{"compound": "NbMo", "space_group": "No. 221", "method": "DFT-PBEsol", "cell volume per atom [Å³/atom]": 16.3}
{"compound": "Hf2Ni", "space_group": "No. 140", "measured": "volume 17.95 Å³/atom (diffraction)", "method": "DFT-PBE", "cell volume per atom [Å³/atom]": 17.9}
{"compound": "NaAlGe", "space_group": "No. 129", "measured": "volume 21.46 Å³/atom (diffraction)", "method": "WC", "cell volume per atom [Å³/atom]": 21.3}
{"compound": "V", "space_group": "No. 229", "system": "under 3 GPa", "measured": "V (Im-3m) at ambient pressure: volume 13.86 Å³/atom (diffraction)", "method": "PET-OMAD-S (machine-learned potential)", "cell volume per atom [Å³/atom]": 12.7}
{"compound": "zinc-blende ZnO", "system": "under 10 GPa", "measured": "ZnO (P63mc) at ambient pressure: volume 11.90 Å³/atom (293 K, diffraction)", "method": "RPBE", "cell volume per atom [Å³/atom]": 11.9}
{"compound": "LiIn2Ge", "space_group": "No. 225", "method": "DFT-PBEsol", "cell volume per atom [Å³/atom]": 21.4}
{"compound": "RbS3Cl", "space_group": "No. 160", "method": "DFT-r2SCAN", "cell volume per atom [Å³/atom]": 31.0}
{"compound": "face-centered cubic Pb", "measured": "volume 30.32 Å³/atom (diffraction)", "method": "PET-OMat-S (machine-learned potential)", "cell volume per atom [Å³/atom]": 32.5}
{"compound": "NaIn2", "space_group": "Fd-3m", "method": "DFT-PBEsol", "cell volume per atom [Å³/atom]": 27.1}
{"compound": "WMo2Pt", "space_group": "No. 123", "method": "PET-OMat-S (machine-learned potential)", "cell volume per atom [Å³/atom]": 15.7}
{"compound": "GaAlN2", "space_group": "P3m1", "method": "optB88-vdW", "cell volume per atom [Å³/atom]": 11.2}
{"compound": "fcc La", "space_group": "No. 225", "system": "-2% (001) biaxial strain", "measured": "unstrained La (Fm-3m): volume 37.13 Å³/atom (diffraction)", "method": "CHGNet 0.3.0 (machine-learned potential)", "cell volume per atom [Å³/atom]": 37.5}
{"compound": "GaP", "measured": "volume 20.24 Å³/atom (diffraction)", "method": "DFT-PBEsol", "cell volume per atom [Å³/atom]": 20.1}
{"compound": "Li3Sb", "space_group": "Fm-3m", "measured": "volume 17.75 Å³/atom (diffraction)", "method": "DFT-PBEsol", "cell volume per atom [Å³/atom]": 17.2}
{"compound": "AlAg", "space_group": "No. 123", "measured": "AlAg (R-3m): volume 17.18 Å³/atom (diffraction)", "method": "DFT (LDA)", "cell volume per atom [Å³/atom]": 15.6}
{"compound": "CaC2-type BaO2", "system": "under 2.5 GPa", "measured": "BaO2 (I4/mmm) at ambient pressure: volume 16.33 Å³/atom (diffraction)", "method": "DFT-PBEsol", "cell volume per atom [Å³/atom]": 15.6}
{"compound": "YSi2", "space_group": "P6/mmm", "measured": "volume 17.71 Å³/atom (diffraction)", "method": "DFT (LDA)", "cell volume per atom [Å³/atom]": 18.0}
{"compound": "TaMo2N3", "space_group": "No. 189", "method": "AM05", "cell volume per atom [Å³/atom]": 10.1}
{"compound": "sphalerite (ZnS)", "measured": "volume 20.51 Å³/atom (diffraction)", "method": "PET-OMAD-S (machine-learned potential)", "cell volume per atom [Å³/atom]": 19.2}
{"compound": "LaGa2", "space_group": "No. 191", "measured": "volume 23.72 Å³/atom (293 K, diffraction)", "method": "PET-OMAD-S (machine-learned potential)", "cell volume per atom [Å³/atom]": 23.0}
{"compound": "AlSb", "measured": "volume 28.86 Å³/atom (diffraction)", "method": "DFT-PBEsol", "cell volume per atom [Å³/atom]": 29.2}
{"compound": "CdCl2", "space_group": "No. 166", "measured": "volume 24.94 Å³/atom (diffraction)", "method": "PBE+D3", "cell volume per atom [Å³/atom]": 25.1}
{"compound": "face-centered cubic Rb", "measured": "Rb (Im-3m): volume 88.23 Å³/atom (77 K, diffraction)", "method": "rev-vdW-DF2", "cell volume per atom [Å³/atom]": 85.9}
{"compound": "c-BN", "system": "+2.4% axial strain in the [110] direction", "measured": "unstrained BN (F-43m): volume 5.91 Å³/atom (diffraction)", "method": "DFT (LDA)", "cell volume per atom [Å³/atom]": 5.9}